DFT results

Crystal, Symmetry, Case, Method, Remark, Result, measured
(010) La3 Pd2 Sn4 surface, C2/m, 4.7 Å thick film, r²SCAN, -, workfunction 3.09 eV, -
(110) Au1 Ba1 S3 Sc1 surface, Cmcm, 3.8 Å thick film, PET-MAD-S 1.6 (machine-learned potential), -, surface energy per unit area 0.61 J/m2, -
layered hexagonal MgMoN2, -, "Be atom occupying a Mg lattice site (BeMg), substituted fraction x = 1/8", TASK, -, calculated largest spacing between adjacent energy levels near the Fermi level 0.814 eV; calculated E_LUMO − E_HOMO 0.814 eV, -
Au2 Cd2 In1 Sn1, P-4m2, -, PBEsol, -, electronic density of states near the Fermi level (within about 0.4 eV) 0.351 states/eV per atom, -
Fe5 Ga1 Ir6, C2/m, -, HSE06, not the ground state, calculated VBM–CBM gap 0.00 eV, -
Mn2 Ti1 V6, C2/m, -, PBEsol, -, compression modulus 209 GPa, -
As6 Cd6 Ra2 Sr1, P-31m, -, PET-MAD-S 1.6 (machine-learned potential), -, formation energy from the elements -0.71 eV/atom, -
Ag3 Ni1 Pd2 Sn2, Pm, "Pt atom occupying a Pd lattice site (PtPd) (site 2 of 2), substituted fraction x = 1/8", r²SCAN+SOC, doubtful: it includes the strain energy of another functional's geometry, ΔE_sub 0.20 eV, -
Pd3Bi, Pmma, "Si substituting for Bi (site 2 of 2), 1 in 8", rMS-RPBEl, -, electronic density of states near the Fermi level (within about 0.4 eV) 0.586 states/eV per atom, -
Si1 Ta2, I4/mcm, "vanadium atom occupying a Si lattice site, substituted fraction x = 1/8", r²SCAN, -, a-axis length 6.194 Å; unit cell dimension c 5.062 Å; ⟨d⟩ from the doped site to its 10 NNs 2.609 Å; volume change per atom 1.078 %, -
HfTa4Nb2C7, P-1, -, r²SCAN, -, a-axis length 3.174 Å; unit-cell parameter b 7.103 Å; unit cell dimension c 7.784 Å, -
(10-10) Cr1 P1 Pd1 surface, P-62m, 5.5 Å thick film, HISS, -, electronic density of states near the Fermi level (within about 0.2 eV) 0.243 states/eV per atom; degree of spin polarisation around E_F 36.35 %; maximum local spin moment 3.718 Bohr magnetons, -
zinc-blende InP, F-43m, -, LDA, doubtful: it includes the strain energy of another functional's geometry, formation energy from the elements -0.21 eV/atom, formation enthalpy -85 kJ/mol (cubic)
Al4 Ba1 Ir1, Pmma, -, PBEsol, -, formation energy from the elements -0.54 eV/atom, -
Si1 Zr2, I4/mcm, "Nb atom occupying a Si lattice site (NbSi), substituted fraction x = 1/8", HSE06, -, ΔE_sub 4.00 eV, -
double perovskite Ca2MnWO6, -, -, r²SCAN, not the ground state, a-axis length 5.434 Å; unit-cell parameter b 5.656 Å; unit cell dimension c 9.463 Å, "a = 5.446 Å (10 K, neutron powder diffraction, on the paper's own axes)"